DFT results

At the GGA-PBEsol level, MoS3 (space group No. 173) shows a theoretical lowest direct bandgap of 0.312 eV.
At the HISS level, half-Heusler TaIrGe ((110) biaxial strain, ε = +1%) shows a theoretical lowest direct bandgap of 2.753 eV.
According to B1WC, Li2SrPbAs2 (space group P-3m1) (on the lattice of Li2SrPbSb2) has a theoretical lowest direct bandgap of 1.021 eV and a median optical transition energy of 2.592 eV.
According to r²SCAN0, black orthorhombic CsPbI3 (-0.8% [100] uniaxial strain) has a theoretical lowest direct bandgap of 4.164 eV.
According to r²SCAN+rVV10, MgZn2F6 (space group No. 162) has a theoretical lowest direct bandgap of 5.626 eV.
At the AM05 level, LuSbO4 (space group No. 13) (cell parameters taken from LuBiO4) (remark: doubtful: this method may have relaxed the cell to another structure than the given one) shows a theoretical lowest direct bandgap of 2.094 eV.
According to DD-r²SCANH+SOC, BaZnOS (space group No. 186) has a theoretical lowest direct bandgap of 4.400 eV.
According to WC, RbAu3Te2 (space group P-3m1) (remark: doubtful: it relaxed to a cell whose proportions differ from the given one's by over 8%) has a theoretical lowest direct bandgap of 1.679 eV.
According to DD-RSH-CAM+SOC, Pb2Mg2SeSTe2 (space group No. 6) has a theoretical lowest direct bandgap of 1.160 eV.
According to WC, ZrOSe (space group No. 129) has a theoretical lowest direct bandgap of 0.583 eV.
According to HSE, GaAl3P3Sb (space group No. 8) (-3% [010] uniaxial strain) has a theoretical lowest direct bandgap of 0.782 eV, a ΔE vs. the undeformed cell of 8.115 meV atom⁻¹ and a tension-positive uniaxial stress of -3.905 GPa.
Experimentally, unstrained HfO2 (monoclinic, P21/c) has a smallest direct gap of 5.61 eV (powder, 300 K, diffuse reflectance). According to HSE, HfO2 (space group Pca21) (-4.5% uniaxial strain along [001], other dimensions held) has a theoretical lowest direct bandgap of 6.199 eV.
Measurements on YVO4 (zircon, I41/amd) at ambient pressure find a band gap of 3.8 eV (single crystal, optical absorption and reflectance). At the HLE17 level, YVO4 (space group No. 141) (under 6 GPa pressure) shows a theoretical lowest direct bandgap of 3.007 eV.
At the HSE level, MgCd2Se2Te (space group No. 44) shows a theoretical lowest direct bandgap of 1.943 eV.
According to HSE, BiGaO3 (space group No. 161) has a theoretical lowest direct bandgap of 4.465 eV.
At the rVV10 level, YFI2 (space group No. 194) (+3% (11-20) biaxial strain, out-of-plane dimension fixed) shows a theoretical lowest direct bandgap of 2.543 eV.